Cu2Ni (I4/mmm), same cell size and shape as PtCu2 / DFT (PBE) / mean Fermi velocity: 4.101 10⁵ m/s
fcc Ag / DFT (PBE) / mean Fermi velocity: 13.90 10⁵ m/s / shear modulus (Hill average): 27.87 GPa / Young's modulus (Hill average): 75.89 GPa / elastic constant C11: 111.3 GPa / elastic constant C12: 81.26 GPa / elastic constant C44: 42.08 GPa; vs experiment: shear modulus 30 GPa (fcc), Young's modulus 76 GPa (fcc, annealed), C11 124 GPa (single crystal, 300 K), C12 93.4 GPa (single crystal, 293 K), C44 44.8 GPa (single crystal, 293 K, ultrasonic)
InIr3 (Pm-3m) / MS2 (remark: doubtful) / mean Fermi velocity: 3.223 10⁵ m/s
CGePb2 (R3m), under +3.6% shear between [0001] and [1-100] / DFT (PBEsol) (remark: doubtful) / mean Fermi velocity: 7.998 10⁵ m/s
CoFe2 (Fmmm) / DFT (PBEsol) / mean Fermi velocity: 3.542 10⁵ m/s / spin polarisation near the Fermi level: -29.65 % / largest spin moment on one atom: 2.433 μB
Al2FeRh (Fm-3m), same cell size and shape as LiRhAl2 / DFT (r2SCAN) / mean Fermi velocity: 3.734 10⁵ m/s
AgIn (Pm-3m) / WC (remark: doubtful) / mean Fermi velocity: 12.01 10⁵ m/s
La2NbSc (Pmm2) / DFT (LDA) (remark: doubtful) / mean Fermi velocity: 2.435 10⁵ m/s